Calculated properties

Crystal, Space group, Case, Functional, Remark, Result, experiment
α-TeVO4, -, "tantalum-on-vanadium substitution (Ta_V), 1 in every 8 substituted", HSE06, -, theoretical maximum gap around the Fermi energy 2.337 eV; theoretical ε(lowest unoccupied) − ε(highest occupied) 2.337 eV; net spin magnetic moment per cell 8 Bohr magnetons; maximum local spin moment 1.624 Bohr magnetons, -
hexagonal CsGdS2, "P63/mmc, #194", -, B3PW91, -, theoretical maximum gap around the Fermi energy 3.245 eV; theoretical ε(lowest unoccupied) − ε(highest occupied) 3.245 eV; maximum local spin moment 6.852 Bohr magnetons, -
rhombohedral BiAlO3, -, "indium-on-aluminum substitution (In_Al), 1 in every 8 substituted", GW (G₀W₀@HSE06), -, theoretical maximum gap around the Fermi energy 4.281 eV; theoretical ε(lowest unoccupied) − ε(highest occupied) 4.281 eV, -
orthorhombic Ba2WO5, "Pnma, #62", -, HSE06, -, theoretical maximum gap around the Fermi energy 4.310 eV; theoretical ε(lowest unoccupied) − ε(highest occupied) 4.310 eV, "band gap 3.9 eV (powder, UV-vis diffuse reflectance)"
orthorhombic Cd2HgZnS4, "Pmm2, #25", "neutral mercury-on-zinc antisite (Hg_Zn), 32-atom simulation cell", HISS+SOC, -, theoretical maximum gap around the Fermi energy 2.064 eV; theoretical ε(lowest unoccupied) − ε(highest occupied) 2.064 eV, -
In2Al4AsSb5, P1, -, HSE06, -, theoretical maximum gap around the Fermi energy 0.979 eV; theoretical ε(lowest unoccupied) − ε(highest occupied) 0.979 eV, -
orthorhombic Ta2O5 (tantalum(V) oxide), "Cmmm, #65", "palladium-on-tantalum substitution (Pd_Ta), 12.5% Pd substitution", r²SCAN, -, theoretical maximum gap around the Fermi energy 1.104 eV; theoretical ε(lowest unoccupied) − ε(highest occupied) 0.000 eV, undoped Ta2O5 (phase not stated): band gap 3.9 eV
monoclinic InAl3P2As2, "Cm, #8", "oxygen-on-phosphorus substitution (O_P) (next to 3 Al and 1 In), 1 in every 8 substituted", r²SCAN, doubtful, theoretical maximum gap around the Fermi energy 0.431 eV, -
trigonal Hf4ZrS10, "P-3m1, #164", -, HSE06+D3(BJ), -, theoretical maximum gap around the Fermi energy 1.711 eV; theoretical ε(lowest unoccupied) − ε(highest occupied) 1.711 eV, -
GeSe, Cm, "neutral Se vacancy (4-fold site), 30-atom cell", HSE06, -, theoretical maximum gap around the Fermi energy 0.813 eV; theoretical ε(lowest unoccupied) − ε(highest occupied) 0.813 eV, "undoped GeSe (orthorhombic, Pnma): band gap 1.1 eV (indirect)"
tetragonal AlBAs2, "P-4m2, #115", "selenium-on-arsenic substitution (Se_As) (next to 2 Al and 2 B), 1 in every 16 substituted", vdW-DF3-opt2, -, theoretical maximum gap around the Fermi energy 0.450 eV; theoretical ε(lowest unoccupied) − ε(highest occupied) 0.000 eV, -
rhombohedral Ba2BiTaO6, -, "gallium-on-tantalum substitution (Ga_Ta), 1 in every 4 substituted", PBEsol, -, theoretical maximum gap around the Fermi energy 1.527 eV; theoretical ε(lowest unoccupied) − ε(highest occupied) 0.125 eV, "Ba2BiTaO6 (R-3): band gap 3.2 eV (film, 40 nm, optical absorption)"